First-principles data

the (110) ZrTiPdIn surface (P4mm) (12.8 Å thick layer) was studied in rev-vdW-DF2, where its near-Fermi-level density of states (DOS, window half-width ≈ 0.2 eV) equals 0.988 states/eV per atom. Cu₉AlIn₂ (Immm) was studied in hybrid DFT (HSE06) (remark: doubtful: it includes the strain energy of another functional's geometry), where its formation energy equals -0.08 eV per atom. Within DFT (r2SCAN), a Rh dopant on a Ge site (Rh_Ge) in tetragonal Cu₂CdGeSe₄ (sublattice concentration 1/4) is found to have a lattice constant a of 5.772 angstrom, a lattice constant c of 11.03 angstrom, an average distance from the dopant site to its 4 nearest neighbors of 2.381 angstrom and a volumetric strain based on volume per atom of -0.516 %. Within DFT-PBEsol, a neutral interstitial C atom (Cᵢ) in Y₈GeSe₃S₃ (R3̄m) (supercell size: 30 atoms, reference: pure elements) is found to have a defect formation enthalpy ΔHf of -0.94 eV. A Ni dopant on an Ag site (Ni_Ag) (12-fold site) in Ag₃Cu₄ (I4/mmm) (sublattice concentration 1/15) was studied in DFT (r2SCAN), where its lattice constant a equals 2.785 angstrom, its lattice constant c equals 24.84 angstrom, its average distance from the dopant site to its 12 nearest neighbors equals 2.814 angstrom and its volumetric strain based on volume per atom equals -1.495 %. As measured, Al2TiO5 (Cmcm) has a = 3.593, b = 9.431, c = 9.637 Å (orthorhombic pseudobrookite type, powder, 300 K, Cmcm setting, time-of-flight neutron diffraction, on the paper's own axes). beta-Al2TiO5 (Cmcm) was studied in DFT (r2SCAN), where its lattice constant a equals 3.592 angstrom, its b lattice parameter equals 9.347 angstrom and its lattice constant c equals 9.671 angstrom. A neutral Te vacancy defect (Vac_Te) (site 2 of 4) in a sheet of ReTe₂ (36-site supercell) was studied in DFT (LDA) (remark: doubtful), where its ionization potential equals 4.58 eV. Within SG4, the (10-10) surface of MgLaCu2Ga2 (P-3m1) (11.0 Å film) is found to have an electron work function of 4.10 eV. Se substituting for P (site 4 of 4) in In2Ga3P4Sb (Cm) (1 in 12) was studied in PET-OMat-S (machine-learned potential), where its substitutional energy equals -0.13 eV. Ti substituting for Y in Ba2CaYTe4 (P2/m) (1 in 4) was studied in DFT (r2SCAN), where its lattice constant a equals 8.069 angstrom, its b lattice parameter equals 4.644 angstrom, its lattice constant c equals 8.193 angstrom, its average distance from the dopant site to its 6 nearest neighbors equals 3.115 angstrom and its volumetric strain based on volume per atom equals -0.433 %. AgNi₂GaF₈ (Cmmm) was studied in HISS, where its electron effective mass equals 0.50 m_0. Within PET-MAD-S 1.6 (machine-learned potential), ZrNiAuAl (P3̄m1) is found to have a mean atomic volume of 16.5 A^3/atom. Within DFT (r2SCAN), MgBePb₂P₄ (I4̄) (remark: doubtful) is found to have an electron effective mass of 0.22 m_0. Within r2SCAN+SOC, MgLaRhSi2 (I-4m2) is found to have a near-Fermi-level density of states (DOS, window half-width ≈ 0.4 eV) of 0.461 states/eV per atom. Within SevenNet-0+D3(BJ) (machine-learned potential), Bi₂Si₂O₇ (C2/m) is found to have a mean atomic volume of 14.0 A^3/atom. PdAuIn4 (P4/mmm) was studied in LDA (VWN), where its calculated band gap equals 0.00 eV. An As dopant on a Li site (As_Li) in layered LiNbO₂ (sublattice concentration 1/8) was studied in PBEsol+DMFT, where its largest persistent d-electron local moment in the paramagnet equals 0.048 Bohr magnetons and its max. instantaneous d moment equals 1.518 Bohr magnetons. Within r2SCAN+D3(BJ), a neutral Zn vacancy defect (Va_Zn) in ZnPVO₅ (C2/c) (32-site supercell) is found to have a net spin magnetization integrated over the cell of 6 Bohr magnetons and a largest on-site spin moment of 1.267 Bohr magnetons. A neutral Pd vacancy (12-fold site) in Pd6Sb2P (P31m) (27-atom cell) was studied in DFT (r2SCAN), where its average outward displacement of the defect's nearest neighbors equals -0.049 angstrom and its greatest distance moved by any host atom equals 0.199 angstrom. IrCo₂ (P3̄m1) was studied in DFT (r2SCAN) (remark: not the ground state), where its lattice constant a equals 2.623 angstrom and its lattice constant c equals 24.65 angstrom. the (110) Co₃Cu surface (P4/mmm) (8.7 Å thick layer) was studied in PET-OMat-S (machine-learned potential), where its γ_surf equals 2.28 J/m². Within SevenNet-l3i5 (machine-learned potential), a Cd dopant on a Mn site (Cd_Mn) in BaMnNiP₂ (I4̄m2) (sublattice concentration 1/5) is found to have a substitutional energy of 1.42 eV. Nb5Mo (P4/mmm) was studied in DFT-PBEsol, where its elastic tensor component C33 equals 288.7 GPa, its elastic tensor component C44 equals 27.87 GPa, its VRH Poisson's ratio equals 0.396, its vL (polycrystal) equals 5.294 km/s, its isotropic aggregate VS equals 2.198 km/s and its Debye temperature derived from elastic moduli equals 287.5 K. the (100) Ni₂AuZn surface (I4̄m2) (3.7 Å thick layer) was studied in DFT-PBEsol, where its γ_surf equals 1.74 J/m². A two-dimensional (2D) nanosheet of BiRhBr₆ (C2) (2 monolayers) was studied in HISS, where its calculated minimum direct band gap equals 3.196 eV. Within optPBE-vdW, a Fe dopant on a Mn site (Fe_Mn) in CrMnAs (P4/nmm) (sublattice concentration 1/8) (remark: doubtful: it includes the strain energy of another functional's geometry) is found to have a substitutional energy of 0.29 eV. Within r2SCAN-L, a Te dopant on an As site (Te_As) (site 1 of 3) in ordered Ga₀.₈Al₀.₂As (I4̄m2) (sublattice concentration 1/15) (remark: doubtful: it includes the strain energy of another functional's geometry) is found to have a substitutional energy of 1.32 eV. Neutral antisite Bi on the Pd sublattice (Bi_Pd) (site 7 of 7) in Pd₁₄CuBi (Amm2) (supercell size: 32 atoms, reference: pure elements) was studied in r2SCAN+SOC (remark: doubtful: it includes the strain energy of another functional's geometry), where its defect formation enthalpy ΔHf equals -0.30 eV. SrAuCuSi2 (I-4m2) was studied in WC (remark: doubtful: it includes the strain energy of another functional's geometry), where its formation energy equals -0.50 eV per atom. An Au dopant on a Pt site (Au_Pt) (site 2 of 2) in MgScPt₄Si₂ (Amm2) (sublattice concentration 1/12) was studied in DFT (r2SCAN), where its lattice constant a equals 7.020 angstrom, its b lattice parameter equals 3.577 angstrom, its lattice constant c equals 10.07 angstrom, its average distance from the dopant site to its 3 nearest neighbors equals 2.599 angstrom and its volumetric strain based on volume per atom equals 0.789 %. VH₄O₂Cl₂ (C2/m) was studied in DFT (LDA) (remark: not the ground state), where its calculated max. energy gap near EF equals 0.678 eV and its calculated energy gap between occupied and unoccupied states equals 0.678 eV. Within DFT-PBEsol, the (110) surface of MoCoGa (I4mm) (13.7 Å film) is found to have a near-Fermi-level density of states (DOS, window half-width ≈ 0.2 eV) of 0.833 states/eV per atom, a largest on-site spin moment of 0.000 Bohr magnetons and a spin polarization P close to the Fermi level of 11.86 %.